At the PET-OMat-S (machine-learned potential) level, ordered BaGa₀.₅Al₀.₅ (space group R3m) shows an elastic constant C11 of 44.45 GPa, an elastic constant C12 of 7.68 GPa, an elastic constant C13 of -0.88 GPa, an elastic constant C33 of -0.84 GPa and an elastic constant C44 of 0.02 GPa. At the GGA-PBEsol level, PtAl (space group Pnma) shows a volume of 15.1 Å³/atom. According to HSE, WRh₂ (space group Immm) has a bulk modulus of 317 GPa. According to GGA-PBEsol, HfSiO₄ (space group I4₁/amd) (-1% biaxial strain in the (100) plane) has an energy relative to the unstrained cell of 3.808 meV/atom and a mean in-plane stress, positive in tension of -5.772 GPa. At the GGA-PBEsol level, NaKSeO₄ (space group I4̄) shows an elastic constant C33 of 24.47 GPa, an elastic constant C44 of 4.51 GPa, a Poisson's ratio (Hill average) of 0.392, a longitudinal speed of sound in a polycrystal of 3.629 km/s, a transverse speed of sound in a polycrystal of 1.532 km/s and an elastic Debye temperature of 188.2 K. According to r²SCAN, Al₃PSb₂ (space group P3m1) (remark: without LO-TO splitting) has a highest zone-center phonon of 420 cm-1. At the PET-MAD-S 1.6 (machine-learned potential) level, Y₂Zn₆Mg (space group P3̄m1) shows a formation energy of -0.33 eV/atom. According to r²SCAN, TaPt₂ (space group I4/mmm) has a volume of 16.2 Å³/atom. Experimentally, TaPt2 (Cmcm) has a volume of 15.90 Å³/atom (diffraction). At the HSE level, YRu2SiP (space group I4mm) shows a density of states within about 0.2 eV of the Fermi level of 0.256 states/eV per atom. According to HSE, B3AsPSb (space group Cm) has a calculated band gap of 1.27 eV. According to r²SCAN, Mg2CdSc6In3 (space group C2/m) has a density of states within about 0.4 eV of the Fermi level of 0.799 states/eV per atom and a highest zone-centre vibration of the computed cell of 286.4 cm⁻¹. According to GGA-PBEsol, Ag₂InScO₄ (space group P3̄m1) has a lowest optical phonon at the zone centre (negative if imaginary) of 31.99 cm⁻¹, a mean electronic relative permittivity of 5.879 and a long-wavelength refractive index (mean over directions) of 2.425. At the HSE level, LaFe₂Si₂ (space group I4/mmm) shows a density of states within about 0.2 eV of the Fermi level of 0.285 states/eV per atom. At the GGA-PBEsol level, SrIrZn (space group P6̄m2) shows an elastic Debye temperature of 222.9 K. At the PBEsol+SOC level, MnCo₃Ga₄ (space group P4/mmm) shows a density of states within about 0.2 eV of the Fermi level of 0.540 states/eV per atom, a largest spin moment on one atom of 2.634 μB and a largest orbital moment on one atom, in size of 0.025 μB. According to HSE, CdZn₃S₂Se₂ (space group R3m) (remark: without LO-TO splitting) has a highest zone-center phonon of 320 cm-1.